Benchmark for C3H9AlO9 (R-3)

Volume
- calculated, r2SCAN+rVV10: 9.88 Å³/atom
- experiment: 10.16 Å³/atom (150 K, diffraction)